Calculated properties

formula & symmetry & system & lab value & functional & remark & result \\
\hline
GaAlPSb & Pmm2 & [010] axis strained uniaxially by -1.2% & - & hybrid DFT (HSE06) & doubtful: the step to a band edge, which was taken from another method's bands, may not hold here & computed band gap 0.93 eV \\
rhombohedral BaTiO$_{3}$ & R3m & [0001] axis strained uniaxially by +1.5% & unstrained BaTiO3 (R3m): highest zone-centre phonon 522 cm⁻¹ (single crystal, Raman scattering) & DFT-PBEsol & without LO-TO splitting & maximum zone-center phonon frequency (no LO-TO splitting) 529 cm-1 \\
Ru$_{2}$Al$_{3}$ & I4/mmm & - & - & LAK & - & atomic volume 13.8 A^3/atom \\
MgZn$_{2}$O$_{3}$ & I4/mmm & - & - & DFT-PBEsol & - & min. optical phonon freq. at Γ (imag. as negative) 126.3 cm-1; mean phonon thermal conductivity κ$_{ph}$ at a temperature of 300 K 11.78 W/mK; 300 K lattice thermal conductivity (LTC) transverse to the c axis 12.77 W/mK; isotropic average of the lattice thermal conductivity tensor at 300 K in the absence of isotopic disorder 11.94 W/mK \\
B2 ZnY & Pm-3m & - & - & DFT-PBE & without LO-TO splitting & maximum zone-center phonon frequency (no LO-TO splitting) 139 cm-1 \\
MgZnSe$_{2}$ & R$\bar{3}$m & [0001] axis strained uniaxially by -3.6% & - & DFT-PBEsol & - & elastic stiffness coefficient c$_{33}$ 136.9 GPa; elastic stiffness coefficient c$_{44}$ 38.59 GPa; E$_{strain}$ 9.060 meV atom⁻¹; applied uniaxial stress (σ > 0 for tension) -4.053 GPa; Poisson's ratio (Hill) 0.309; aggregate compressional wave velocity V$_{P}$ 4.797 km s⁻¹ \\
Cu & Fm$\bar{3}$m & biaxial ε$_{∥}$ = -0.8%, (001) plane & unstrained Cu (fcc, Fm-3m): resistivity 1.68 μΩ cm (273 K) & DFT (r2SCAN) & - & bulk resistivity at room temperature 1.7 uOhm cm \\
SnSi$_{3}$ & R3m & constrained to the GeSi$_{3}$ lattice & - & SCAN & - & DOS within ~0.2 eV of E$_{F}$ 0.037 states/eV per atom \\